DFT (LDA) predicts that Ti2VSi6 (space group C222) (remark: doubtful: it includes the strain energy of another functional's geometry) has a heat of formation of -0.58 eV per atom.
optB88-vdW gives a 2D sheet of molybdenum rhenium sulfide (MoReS4) (space group Pc) (1L) a heat of formation of -0.74 eV per atom.
hybrid DFT (HSE06) gives rubidium scandium mercury bromide (RbScHgBr6) (space group P312) a heat of formation of -1.53 eV per atom.
MACE-MPA-0 (machine-learned potential) gives AgAu3Al2 (space group Amm2) a heat of formation of -0.27 eV per atom.
PET-MAD-S 1.6 (machine-learned potential) predicts that intermetallic ZrTi3V6Ir2 (space group R3m) has a heat of formation of -0.37 eV per atom.
vdW-DF-cx gives intermetallic LaZn3Al (space group I4mm) (remark: doubtful: it includes the strain energy of another functional's geometry) a heat of formation of -0.35 eV per atom.
hybrid DFT (HSE06) gives scandium platinum silicide (ScPt2Si) (space group Cmcm) a heat of formation of -1.33 eV per atom.
PET-OMat-S (machine-learned potential) gives dysprosium nickel antimonide (DyNiSb2) (space group P4/nmm) a heat of formation of -0.67 eV per atom.
optB88-vdW gives a 2D sheet of PtNbS2Se2 (space group Pm) (1L) (remark: doubtful: it includes the strain energy of another functional's geometry) a heat of formation of -0.57 eV per atom.
DFT (PBEsol) gives Fr3HBrF (space group C2/m) a heat of formation of -1.44 eV per atom.
DFT (r2SCAN) gives CuAu-ordered InCuS2 a heat of formation of -0.66 eV per atom. In the lab, InCuS2 (I-42d) shows a formation enthalpy of -222 kJ/mol (give or take 0.034, from 902 to 1,110 K, by Knudsen-cell mass spectrometry).
hybrid DFT (HSE06) predicts that Fr2HCl (space group R-3m) has a heat of formation of -1.05 eV per atom.